Computed values

When CdAu₂SiSeTe₃ (Cm) is calculated with LDA, the volume is 27.8 Å³/atom. When Mo2ZrS3Te3 (P3m1) (on the lattice of Hf2ZrS3Te3) is calculated with HSE06, the total magnetic moment per atom is 0.24 μ_B/atom. We ran HSE06 on Ni₂RuMgC (P4/mmm) (remark: doubtful: it includes the strain energy of another functional's geometry) and found that its formation energy from the elements is -0.19 eV/atom. We ran PBEsol on MoWC (P3̄m1) and found that its resistivity–mean free path product in the basal plane is 8.929 10⁻¹⁶ Ω m², its ρ × λ parallel to the c axis is 9.039 10⁻¹⁶ Ω m², its Voigt-Reuss-Hill Poisson ratio ν_VRH is 0.280, its polycrystalline longitudinal sound velocity is 6.308 km s⁻¹, its transverse wave speed c_T in a polycrystalline solid is 3.488 km s⁻¹ and its elastic Debye temperature θ_D is 501.0 K. When CaMg₂BN₃ (P6₃/mmc) (-1.5% biaxial strain parallel to (0001)) is calculated with PBEsol (remark: without LO-TO splitting), the maximum zone-center phonon frequency (no LO-TO splitting) is 1731 cm-1. When L12 TiCo3 (Pm-3m) (-1.2% biaxial strain in the (110) plane) is calculated with MEAM (force field), the E_strain is 3.775 meV atom⁻¹ and the direction-averaged in-plane stress σ_ip (positive for tension) is -4.349 GPa. We ran PBEsol on GaCu₂BTe₃Se (P1) and found that its volume is 22.6 Å³/atom. We ran PET-OMAD-S (machine-learned potential) on Ni₂LaP₂ (I4/mmm) and found that its volume is 14.9 Å³/atom. Measurements on Ni2LaP2 (I4/mmm) find a volume of 15.47 Å³/atom (diffraction). When NbTiSi₄ (P1̄) is calculated with WC, the DOS near E_F (about ±0.4 eV) is 0.433 states/eV per atom. We ran r2SCAN on χ-Co₃W (-2% [0001] uniaxial strain) and found that its volume is 11.2 Å³/atom. Measurements on unstrained Co3W (P63/mmc) find a volume of 11.69 Å³/atom (diffraction). We ran MACE-MPA-0 (machine-learned potential) on Al₂Co₂Si (P3̄m1) and found that its formation energy from the elements is -0.54 eV/atom. When Ir₂Ta (P2/m) is calculated with PBEsol, the volume is 15.0 Å³/atom. When In2AlGa3P6 (P1) is calculated with LDA (remark: doubtful: it includes the strain energy of another functional's geometry), the formation energy from the elements is -0.37 eV/atom. When B2 AlCo (+4.5% shear deformation between [001] and [110]) is calculated with LDA (remark: without LO-TO splitting), the maximum zone-center phonon frequency (no LO-TO splitting) is 387 cm-1. When PbGe₁₃ (I4̄m2) is calculated with r2SCAN (remark: without LO-TO splitting), the maximum zone-center phonon frequency (no LO-TO splitting) is 286 cm-1. We ran PBEsol on MoTi (Amm2) and found that its λ_e-ph is 0.609 and its electron mean free path λ (300 K) is 3.008 nm. When SrO₂ (Cmcm) (+2.25% [001] uniaxial strain) is calculated with PET-MAD-S 1.6 (machine-learned potential) (remark: doubtful: it relaxed to a cell whose proportions differ from the given one's by over 8%), the E_strain is 4.265 meV atom⁻¹ and the uniaxial normal stress (compression negative) is 3.531 GPa. We ran LAK on ordered In₀.₅Al₀.₅Sb (P4̄m2) (+0.8% biaxial strain parallel to (001)) and found that its E_strain is 1.073 meV atom⁻¹ and its direction-averaged in-plane stress σ_ip (positive for tension) is 0.648 GPa. When CrMo₂VO₆ (R3) (under 8 GPa pressure) is calculated with HSE06, the volume is 9.3 Å³/atom. We ran SCAN on YScO₃ (R3̄) (fixed ScInO₃ cell) and found that its theoretical band gap E_g is 5.09 eV. As measured, YScO3 (phase not stated) has a band gap of 5.8 eV (film, co-sputtered on Ge). We ran r2SCAN on Cd2BiSbO6 (R-3) and found that its hole conductivity effective mass (directional harmonic mean) is 1.346 mₑ. We ran optB88-vdW on Al3BN2P2 (P-4m2) (+1.6% biaxial strain in the (001) plane) and found that its E_strain is 4.555 meV atom⁻¹ and its direction-averaged in-plane stress σ_ip (positive for tension) is 3.480 GPa. We ran HSE06 on Zr3MoRu2 (P4/mmm) and found that its lowest optical-branch frequency at the BZ center (negative for an imaginary mode) is 83.57 cm-1. We ran r2SCAN on cubic CaSiO₃ perovskite (+4.5% equibiaxial strain in (110), other strain components zero) (remark: doubtful: two programs disagree under PBEsol) and found that its static k value is 55.4. Measurements on unstrained CaSiO3 (wollastonite, P-1) find a static permittivity of 6.57 (60 Hz, 250 mesh powder in liquid, powder in dielectric liquid).